Simulation summary

α-lithium gallium oxide by HSE -> electronic permittivity 3.38, refractive index 1.84, birefringence 0.140, reflectance below the gap 0.087, electronic polarisability 3.72 Å³ per formula unit [experiment: LiGaO2 (Pna21): electronic permittivity 3.05 (along a), refractive index 1.7768 (single crystal, at 500 nm, middle principal value)]
Cr<sub>2</sub>VS<sub>4</sub> (C2/m, no. 12) by HSE -> electronic permittivity 8.89, refractive index 2.98, birefringence 0.132, reflectance below the gap 0.248, electronic polarisability 20.3 Å³ per formula unit
YVO2(SeO3)2 (Aem2) by r²SCAN (remark: has imaginary modes) -> electronic permittivity 4.65, refractive index 2.16, birefringence 0.552, reflectance below the gap 0.134, electronic polarisability 20.3 Å³ per formula unit, highest polar longitudinal frequency 986 cm-1
DyP<sub>5</sub> (P2<sub>1</sub>/m, no. 11) by HSE -> electronic permittivity 10.5, refractive index 3.25, birefringence 0.178, reflectance below the gap 0.280, electronic polarisability 22.2 Å³ per formula unit
CuCrHfS4 (Imma) by HSE -> electronic permittivity 8.51, refractive index 2.92, birefringence 0.086, reflectance below the gap 0.239, electronic polarisability 22.3 Å³ per formula unit
Sr<sub>3</sub>Al<sub>2</sub>As<sub>4</sub> (C2/c, no. 15) by HSE -> electronic permittivity 7.88, refractive index 2.81, birefringence 0.137, reflectance below the gap 0.225, electronic polarisability 39.9 Å³ per formula unit
BiScO<sub>4</sub> (P2/c, no. 13) by r²SCAN -> electronic permittivity 5.42, ionic permittivity 12.3, refractive index 2.33, birefringence 0.166, reflectance below the gap 0.159, electronic polarisability 10.8 Å³ per formula unit
Ga<sub>2</sub>I<sub>3</sub> (P2<sub>1</sub>/c, no. 14) by r2SCAN and r2SCAN+rVV10 -> electronic permittivity 5.47, ionic permittivity 17.3, refractive index 2.34, birefringence 0.076, reflectance below the gap 0.161, electronic polarisability 26.2 Å³ per formula unit
CaSn<sub>2</sub>GeTe<sub>4</sub> (P2/m, no. 10) by r2SCAN and r2SCAN+rVV10 (remark: has imaginary modes) -> electronic permittivity 26.7, refractive index 5.16, birefringence 0.280, reflectance below the gap 0.456, electronic polarisability 52.5 Å³ per formula unit, highest polar longitudinal frequency 199 cm-1
KNiP<sub>3</sub>O<sub>9</sub> (R3, no. 146) by HSE -> electronic permittivity 2.30, refractive index 1.52, birefringence 0.002, reflectance below the gap 0.042, electronic polarisability 14.9 Å³ per formula unit
W2OF8 (P1) by HSE -> electronic permittivity 3.03, refractive index 1.74, birefringence 0.512, reflectance below the gap 0.073, electronic polarisability 14.0 Å³ per formula unit
SDU (Na<sub>2</sub>U<sub>2</sub>O<sub>7</sub>) (C2/m, no. 12) by HSE -> electronic permittivity 3.56, refractive index 1.89, birefringence 0.213, reflectance below the gap 0.094, electronic polarisability 17.6 Å³ per formula unit